DFT results

NaYAs2O7 (C2), +2% strain along the [100] axis, no transverse cell relaxation; DFT (PBEsol); calculated smallest direct gap: 3.761 eV
Sc3InN4 (I4/mmm), at 6 GPa; HSE03; calculated smallest direct gap: 1.565 eV
Ba2CdB2O6 (C2/m), +3% strain along the [010] axis, no transverse cell relaxation; HSE06 hybrid DFT; calculated smallest direct gap: 4.952 eV
potassium hexafluoroarsenate (R-3), uniaxial strain ∥ [0001]: +3%; HSE06 hybrid DFT; calculated smallest direct gap: 8.132 eV
MgTiRhGa (F-43m); evGW0@r2SCAN; calculated smallest direct gap: 1.576 eV
2H-tungsten disulphide; LDA (VWN); calculated smallest direct gap: 1.832 eV [measured: smallest direct gap 1.97 eV (spectroscopic ellipsometry)]
Cu2InAlS2Se2 (C2); M06-2X; calculated smallest direct gap: 4.679 eV
H2HgNCl (Pmma), +1% strain along the [010] axis, no transverse cell relaxation; evGW@r2SCAN; calculated smallest direct gap: 5.629 eV
silver aluminum diselenide (P3m1), (0001)-plane biaxial strain: -0.5%; OFR2; calculated smallest direct gap: 1.279 eV [measured: unstrained AgAlSe2 (I-42d): band gap 2.7 eV (powder, diffuse reflectance)]
bismuth sulfide iodide (P3m1); GLLB-SC; calculated smallest direct gap: 3.412 eV [measured: BiSI (Pnma): smallest direct gap 1.63 eV (room-temperature photoluminescence peak)]
RbLiZrF6 (P312); HSE06 hybrid DFT; calculated smallest direct gap: 9.458 eV; shear modulus (Hill average): 10.98 GPa; Young's modulus (Hill average): 28.57 GPa; elastic constant C11: 45.12 GPa; elastic constant C12: 20.43 GPa; elastic constant C13: 13.89 GPa
Mg2Pb3S3Se2 (R-3m), -2% biaxial strain in the (10-10) plane; HSE06 hybrid DFT; calculated smallest direct gap: 1.257 eV; energy relative to the unstrained cell: 6.363 meV/atom; mean in-plane stress, positive in tension: -2.157 GPa